We ran optB88-vdW on BaSr₂Al₃Si₃H₃ (R3, #146) and found that its calculated band gap is 0.8 eV. We ran HSE06@PBE on NaYSe2 (R-3m) (-2.4% biaxial strain in the (0001) plane) and found that its calculated band gap is 2.5 eV. We ran r2SCAN on Ta₂MoN₃ (P-6m2, #187) (at the lattice parameters of W₂MoN₃) and found that its calculated band gap is 0.0 eV. In experiments on unstrained ZnO (wurtzite, P63mc), the band gap is 3.37 eV. We ran GW (G0W0 from PBE) on wurtzite ZnO (P6₃mc, #186) (+3.6% biaxial strain in (0001), no Poisson relaxation) and found that its calculated band gap is 1.8 eV. Experiment gives VSi2 (P6422) a band gap of 0 eV (a metal, no gap). We ran LDA on C40 VSi2 (P6422) and found that its calculated band gap is 0.0 eV. When γ-TiCu (+3% (001) biaxial strain) is calculated with PBEsol, the calculated band gap is 0.0 eV. When GaAl2SbP2 (P3m1) is calculated with r2SCAN+rVV10, the calculated band gap is 0.3 eV. Measurements on unstrained GeTe (distorted rock salt, R3m) find a band gap of 0.6 eV. When alpha-GeTe (R3m) (+2% biaxial strain in the (11-20) plane) is calculated with PBE0@PBE, the calculated band gap is 1.0 eV.